Computed values

MACE-MPA-0 (machine-learned potential) predicts that PdCo₃ [Cmmm] has a lowest zone-center optical phonon frequency (negative if imaginary) of 67.79 1/cm.

DFT (PBEsol) predicts that GaAlN2 [P3m1] has a lowest zone-center optical phonon frequency (negative if imaginary) of 181.0 1/cm, an average ε∞ of 5.153, a n∞ (orientational average) of 2.270 and a birefringence (ne − no) of 0.040. As measured, Al0.5Ga0.5N (alloy, P63mc) has an electronic permittivity of 4.4 (film, in the basal plane, infrared ellipsometry).

PET-OMAD-S (machine-learned potential) predicts that Ge3C [P3m1] has a lowest zone-center optical phonon frequency (negative if imaginary) of 27.81 1/cm.

DFT (PBEsol) predicts that zirconia (ZrO₂) [Pca2₁] ((001) plane strained biaxially by -0.5%) has a lowest zone-center optical phonon frequency (negative if imaginary) of 125.0 1/cm, an average ε∞ of 5.524 and a n∞ (orientational average) of 2.350. As measured, unstrained ZrO2 (phase not stated) has an electronic permittivity of 4.8 (refractive index squared) and a refractive index of 2.19.

r2SCAN meta-GGA predicts that orthorhombic ruthenium diboride ((001) plane strained biaxially by +1.6%) has a lowest zone-center optical phonon frequency (negative if imaginary) of 131.8 1/cm.

SevenNet-0 (machine-learned potential) predicts that Al6P5As [P-4m2] has a lowest zone-center optical phonon frequency (negative if imaginary) of 71.51 1/cm.

PBEsol+SOC predicts that calcium hexaboride (CaB₆) [Pm3̄m] (cell parameters taken from LaB₆) (remark: doubtful: differences from other cells or methods may come from unequal k-meshes, smearings or other settings) has a lowest zone-center optical phonon frequency (negative if imaginary) of 119.4 1/cm.

PET-OMAD-S (machine-learned potential) predicts that TaW₂Mo₃N₆ [P3m1] has a lowest zone-center optical phonon frequency (negative if imaginary) of 35.72 1/cm.

rev-vdW-DF2 predicts that SiSeH₂ [P4/mmm] has a lowest zone-center optical phonon frequency (negative if imaginary) of -44.17 1/cm.

DFT (PBEsol) gives SnPb₃S₄ [Cmmm] (under 6 GPa) a lowest zone-center optical phonon frequency (negative if imaginary) of 41.56 1/cm.

PBE+D4 gives an ultrathin sheet of indium monoselenide (InSe) a lowest zone-center optical phonon frequency (negative if imaginary) of 32.00 1/cm.

CHGNet 0.3.0 (machine-learned potential) predicts that ReMoO₆ [P4/mmm] has a lowest zone-center optical phonon frequency (negative if imaginary) of -40.65 1/cm.

DFT (PBEsol) predicts that Ta2O5 [Cmmm] (-1% biaxial strain in the (001) plane) has a lowest zone-center optical phonon frequency (negative if imaginary) of -37.96 1/cm, an average ε∞ of 5.511 and a n∞ (orientational average) of 2.348. As measured, unstrained Ta2O5 (phase not stated) has an electronic permittivity of 4.84 (from refractive index squared) and a refractive index of 2.28 (at 400 nm).

MACE-MPA-0 (machine-learned potential) gives MoZrN₂ [P6₃/mmc] a lowest zone-center optical phonon frequency (negative if imaginary) of 95.12 1/cm.

PET-OMat-S (machine-learned potential) predicts that AuAlSe₂ [R3m] has a lowest zone-center optical phonon frequency (negative if imaginary) of 41.57 1/cm.

GFN1-xTB (tight binding) predicts that Ge₇Si [P3m1] ((0001) plane strained biaxially by +3%, remaining dimensions unchanged) has a lowest zone-center optical phonon frequency (negative if imaginary) of 44.17 1/cm.

PET-OMat-S (machine-learned potential) predicts that α-cristobalite germanium dioxide ((001) plane strained biaxially by +2.4%) has a lowest zone-center optical phonon frequency (negative if imaginary) of 52.39 1/cm.

DFT (PBEsol) gives a sheet of HfSiTe (+0.5% biaxial strain in its plane) a lowest zone-center optical phonon frequency (negative if imaginary) of 59.45 1/cm.

PET-OMat-S+D3(BJ) (machine-learned potential) gives Al4PAs3 [R3m] (on the lattice of Ga4PAs3) a lowest zone-center optical phonon frequency (negative if imaginary) of 57.79 1/cm.

MACE-MPA-0 (machine-learned potential) predicts that beta-silver bismuth selenide (uniaxially strained by +3.6% along [112̄0]) has a lowest zone-center optical phonon frequency (negative if imaginary) of 38.94 1/cm.

DFT (PBE) gives lonsdaleite germanium ([11̄00]–[0001] shear strain: +3%) a lowest zone-center optical phonon frequency (negative if imaginary) of 52.06 1/cm.

DFT (PBE) predicts that cubic Laves phase NaAu₂ ((001) plane strained biaxially by -1%) has a lowest zone-center optical phonon frequency (negative if imaginary) of 54.49 1/cm.

DFT (PBEsol) predicts that Ce₂SnO₆ [P3̄m1] has a lowest zone-center optical phonon frequency (negative if imaginary) of 98.02 1/cm, an average ε∞ of 7.593 and a n∞ (orientational average) of 2.756.

r2SCAN meta-GGA gives LiCoF₄ [P2₁/c] (uniaxially strained by -2% along [100]) (remark: not the ground state) a lowest zone-center optical phonon frequency (negative if imaginary) of 76.37 1/cm.

DFT-LDA predicts that titanium disulfide (TiS₂) [P3̄m1] has a lowest zone-center optical phonon frequency (negative if imaginary) of 172.9 1/cm.

SevenNet-l3i5 (machine-learned potential) predicts that HfRu2NbO8 [P2/m] has a lowest zone-center optical phonon frequency (negative if imaginary) of 10.07 1/cm.

DFT (PBEsol) predicts that an ultrathin sheet of GeSc₂Te₄ has a lowest zone-center optical phonon frequency (negative if imaginary) of 29.59 1/cm.

r2SCAN meta-GGA gives TiNb₂TaC₄ [P2/m] (+3.6% [010] uniaxial strain, lateral dimensions fixed) a lowest zone-center optical phonon frequency (negative if imaginary) of 102.2 1/cm.

PET-OMat-S (machine-learned potential) gives BaPI [Cc] a lowest zone-center optical phonon frequency (negative if imaginary) of 32.16 1/cm.

Stillinger-Weber (force field) predicts that Zn₃SeTe₂ [P3m1] has a lowest zone-center optical phonon frequency (negative if imaginary) of 54.86 1/cm.

SevenNet-l3i5 (machine-learned potential) gives Co₉Pt₂Pd [P4/mmm] a lowest zone-center optical phonon frequency (negative if imaginary) of -72.85 1/cm.

DFT-LDA gives SrPbTiSnO₆ [Pmm2] a lowest zone-center optical phonon frequency (negative if imaginary) of -70.09 1/cm.